Simulation summary

Calculations on Ba3Y2S6 (No. 139) with PET-MAD-S 1.6+D3(BJ) (machine-learned potential) yield a volume of 30.1 Å^3/atom.
With DFT-LDA, we obtain for 1T-NbTe2 (No. 164) a volume of 24.8 Å^3/atom. Experiment gives NbTe2 (C2/m) a volume of 26.20 Å³/atom (diffraction).
With rev-vdW-DF2, we obtain for CuSn3O4 (No. 99) ((001)-plane biaxial strain: +2%) a volume of 17.0 Å^3/atom.
Calculations on BiNiO3 (R3c) (no spin) with DFT (PBE) yield a volume of 11.7 Å^3/atom.
With DFT (PBE), we obtain for ordered Mg0.5Zn0.5O (No. 156) (ordered P3m1 structure with 50% unlike-atom pairs) a volume of 12.3 Å^3/atom.
Calculations on ordered Sn0.125Si0.875C (No. 156) with GFN1-xTB (tight binding) yield a volume of 11.5 Å^3/atom.
Calculations on fluorite-type NiSi2 (-3% [001] uniaxial strain) with DFT (PBEsol) yield a volume of 13.0 Å^3/atom. In the lab, unstrained NiSi2 (Fm-3m) shows a volume of 13.17 Å³/atom (diffraction).
Calculations on RuWN2 (No. 166) with PET-OMAD-S (machine-learned potential) yield a volume of 9.7 Å^3/atom.
With DFT (PBE), we obtain for Cd2AsF (No. 160) (under 2 GPa pressure) a volume of 19.6 Å^3/atom.
With r2SCAN meta-GGA, we obtain for Li2O (Fm-3m) (at 1.5 GPa) a volume of 7.8 Å^3/atom. As measured, Li2O (Fm-3m) at ambient pressure has a volume of 8.19 Å³/atom (diffraction).
Calculations on TaVN2 (No. 174) with rev-vdW-DF2 yield a volume of 10.3 Å^3/atom.
Calculations on CuFeOTe (No. 129) with rev-vdW-DF2 yield a volume of 18.0 Å^3/atom.
Calculations on InCl (No. 63) (-2.4% [010] uniaxial strain) with DFT (PBEsol) yield a volume of 27.3 Å^3/atom. Experimentally, unstrained InCl (P213) has a volume of 29.56 Å³/atom (diffraction).
Calculations on Ag2HgI4 (No. 82) ((001)-plane biaxial strain: +1.2%) with PET-OMat-S (machine-learned potential) yield a volume of 40.5 Å^3/atom. Experimentally, unstrained Ag2HgI4 (I-4) has a volume of 36.01 Å³/atom (diffraction).
Calculations on ordered AlP0.5As0.5 (No. 160) with GFN1-xTB (tight binding) yield a volume of 21.4 Å^3/atom.
Calculations on PtNiSi2 (No. 26) (under 15 GPa pressure) with DFT (PBEsol) yield a volume of 12.5 Å^3/atom.
Calculations on Si (No. 194) with DFT (PBEsol) yield a volume of 14.0 Å^3/atom. As measured, Si (Fd-3m) has a volume of 20.02 Å³/atom (298 K, diffraction).
With r²SCAN+rVV10, we obtain for MgGe2SiO5 (P3m1) (at 0.5 GPa) a volume of 12.7 Å^3/atom.
Calculations on BaZrO2Se (No. 123) with SCAN yield a volume of 19.7 Å^3/atom.
With PET-OMat-S (machine-learned potential), we obtain for Ni2Ag3Cu2Ga (No. 47) a volume of 14.1 Å^3/atom.
With DFT (PBEsol), we obtain for ZnWO4 (No. 13) (+0.75% [100] uniaxial strain) a volume of 11.0 Å^3/atom. In experiments on unstrained ZnWO4 (P2/c), the volume is 11.07 Å³/atom (293 K, diffraction).
Calculations on ordered W0.5Mo0.5S0.25Se1.75 (No. 8) ((100)-plane biaxial strain: +0.75%) with CHGNet 0.3.0+D3(BJ) (machine-learned potential) yield a volume of 19.7 Å^3/atom.
Calculations on NbSi2C3 (No. 44) with DFT (PBE) yield a volume of 11.7 Å^3/atom.
With ADP (force field), we obtain for Nb (under 10 GPa pressure) a volume of 16.9 Å^3/atom. In the lab, Nb (Im-3m) at ambient pressure shows a volume of 18.56 Å³/atom (diffraction).
With PET-OMat-S (machine-learned potential), we obtain for TiTaN2 (No. 123) ((001)-plane biaxial strain: +3%) a volume of 10.7 Å^3/atom.
Calculations on Mg2TiSiO6 (R3) with DFT (PBE) yield a volume of 9.7 Å^3/atom.
With EAM (force field), we obtain for TiCo (No. 123) (under 9 GPa pressure) a volume of 13.3 Å^3/atom.
With PET-OMat-S (machine-learned potential), we obtain for cubic Mg2Sn a volume of 26.3 Å^3/atom. Experimentally, Mg2Sn (Fm-3m) has a volume of 25.73 Å³/atom (diffraction).
Calculations on Mg2CdO3 (No. 12) ((100)-plane biaxial strain: +1.5%) with PET-OMAD-S (machine-learned potential) yield a volume of 10.8 Å^3/atom.
Calculations on W3Ag (No. 65) (under 1.5 GPa pressure) with CHGNet 0.3.0 (machine-learned potential) yield a volume of 16.4 Å^3/atom.
With DFT (PBE), we obtain for MgO (No. 136) a volume of 12.8 Å^3/atom. In experiments on MgO (Fm-3m), the volume is 9.34 Å³/atom (300 K, diffraction).
With DFT (PBE), we obtain for ScYAl2O6 (No. 164) a volume of 11.3 Å^3/atom.